crystal & space group & case & theory & remark & result & expt. \\
\hline
Ga$_2$AlNAs$_2$ & I$\bar{4}$m2 & (1 0 0) face, 5.6 Å film & DFT (LDA) & - & electron work function 4.89 eV & - \\
TiNbRu$_2$ & P4/mmm & (1 1 0) face, 8.6 Å film & DFT-PBEsol & - & ⟨d$_{NN}$⟩ 2.604 Å; distance between the top and bottom atomic planes of the slab 6.738 Å; minimum interatomic distance 2.534 Å & - \\
ordered CuIn$_{0.5}$Al$_{1.5}$ & Fmm2 & (1 1 0) face, 4.3 Å film & DFT-PBEsol & - & surface energy per unit area 1.12 J/m2 & - \\
Co$_2$NiFe & P4/mmm & - & DFT-PBE & - & ΔH$_f$ -0.03 eV atom⁻¹ & - \\
SnSeS & Imma & (110) surface, 5.4 Å film & DFT (LDA) & doubtful: it includes the strain energy of another functional's geometry & surface energy per unit area 0.43 J/m2 & - \\
B2 HfRu & - & (1 1 0) face, 9.1 Å film & revPBE & doubtful: it includes the strain energy of another functional's geometry & surface energy per unit area 2.13 J/m2 & - \\
MgZn$_2$S$_3$ & R3m & (11$\bar{2}$0) face, 3.8 Å film & DFT-PBEsol & - & VBM depth below vacuum 6.44 eV & - \\
TaMoN$_2$ & P6$_3$/mmc & (11$\bar{2}$0) face, 7.3 Å film & rev-vdW-DF2 & doubtful: it includes the strain energy of another functional's geometry & surface energy per unit area 3.10 J/m2 & - \\
CoPdNi & P3m1 & - & RPBE & - & magnetic moment 0.94 Bohr magnetons per atom & - \\
Hg$_2$ZnSeTe$_2$ & Imm2 & (1 0 0) face, 6.6 Å film & DFT-PBEsol & - & VBM depth below vacuum 5.04 eV & - \\
Zr3Ti2C5 & C2/m & (010) surface, 6.9 Å film & DFT-PBE & - & ⟨d$_{NN}$⟩ 2.213 Å; distance between the top and bottom atomic planes of the slab 4.576 Å; minimum interatomic distance 2.112 Å & - \\
ZrAl3 & C2/m & Sn substituting for Al (site 3 of 3), 1 in 24 & MACE-MPA-0 (machine-learned potential) & - & substitution energy E$_{sub}$ 0.91 eV & - \\
TiWNi4 & C2/m & (100) surface, 3.9 Å film & WC & - & calculated band gap E$_g$ 0.00 eV & - \\
Ta$_2$NbGe$_6$ & C222 & (0 0 1) face, 20.3 Å film & SCAN & doubtful: it includes the strain energy of another functional's geometry & surface energy per unit area 1.97 J/m2 & - \\
TiMo$_3$N$_4$ & P6$_3$/mmc & - & DFT-PBEsol & - & density of states N(E) averaged over approximately E$_F$ ± 0.4 eV 0.449 states/eV per atom & - \\
silver plumbite (Ag$_2$PbO$_2$) & C2/c & - & AM05 & - & calculated maximum gap around the Fermi energy 1.323 eV; calculated E$_{gap}$ (HOMO-LUMO) 1.323 eV & - \\
nickel disilicide (NiSi$_2$) & Fm$\bar{3}$m & - & PET-OMat-S (machine-learned potential) & - & V/N 13.3 Å³ per atom & volume = 13.17 Å³/atom (diffraction) \\
ordered In$_{0.5}$Ga$_{0.5}$As$_{0.5}$P$_{0.5}$ & Pmc2$_1$ & - & PET-OMat-S (machine-learned potential) & - & ΔH$_f$ -0.29 eV atom⁻¹ & - \\
ordered W$_{0.5}$Mo$_{0.5}$Se$_{1.5}$Te$_{0.5}$ & C2/m & free-standing 2D crystal, 1 layer & vdW-DF2 & doubtful & conduction band minimum below the vacuum level 4.27 eV & - \\
rock-salt sodium fluoride & - & (0 0 1) face, 11.6 Å film & revPBE+D3(BJ) & - & VBM depth below vacuum 6.71 eV & - \\
CoPd & Pmmn & (1 0 0) face, 5.3 Å film & DFT-r2SCAN & doubtful: it includes the strain energy of another functional's geometry & surface energy per unit area 1.80 J/m2 & - \\
Ag$_2$CoSn & P4/nmm & (1 0 0) face, 6.1 Å film & optB88-vdW & - & electron work function 4.60 eV & - \\
ordered W$_{0.375}$Mo$_{0.625}$N & Cm & neutral nitrogen monovacancy (VN) (site 3 of 6), 32-atom cell & DFT-r2SCAN & - & average outward relaxation of the first-neighbor shell around the defect 0.031 Å; maximum displacement of a host atom from its unrelaxed position 0.182 Å & - \\
WSeTe & P$\bar{3}$m1 & free-standing 2D crystal, 4 layers & r2SCAN+D3(BJ) & - & energy of cleavage 0.49 J/m2 & - \\
Ga2GeSiO7 & Cm & - & DFT-PBEsol & - & ΔH$_f$ -2.07 eV atom⁻¹ & - \\
Al2In2P3As & Amm2 & - & MACE-MPA-0 (machine-learned potential) & - & ΔH$_f$ -0.40 eV atom⁻¹ & - \\
PtNiSi$_2$ & Pmn2$_1$ & substitutional palladium impurity at the nickel site (PdNi), 1 in 8 & DFT-PBE & - & substitution energy E$_{sub}$ -0.13 eV & - \\
BiSbSeTe$_2$ & Cm & (0 1 0) face, 6.4 Å film & PBE+D3 & - & VBM depth below vacuum 4.37 eV & - \\
cinnabar mercury telluride & P3$_1$21 & (10$\bar{1}$0) face, 9.6 Å film & DFT-PBE & - & ⟨d$_{NN}$⟩ 2.749 Å; distance between the top and bottom atomic planes of the slab 9.138 Å; minimum interatomic distance 2.710 Å & - \\
SnGe$_2$N$_4$ & P2$_1$/m & (0 1 0) face, 4.8 Å film & DFT-PBE & - & VBM depth below vacuum 5.91 eV & - \\
Y$_2$Sc$_2$AlPN$_4$ & Imm2 & neutral yttrium monovacancy (VY) (site 2 of 2), 30-atom cell & LAK & - & calculated E$_{gap}$ (HOMO-LUMO) 0.000 eV & - \\
lithium thioantimonite (Li$_3$SbS$_3$) & R$\bar{3}$ & neutral interstitial hydrogen atom (H$_{\mathrm{i}}$), 28-atom cell & HSE06@PBE & - & calculated maximum gap around the Fermi energy 1.128 eV; calculated E$_{gap}$ (HOMO-LUMO) 0.877 eV; net magnetic moment of the simulation cell (spin only) 1 Bohr magnetons; maximum site-projected spin moment 0.269 Bohr magnetons & - \\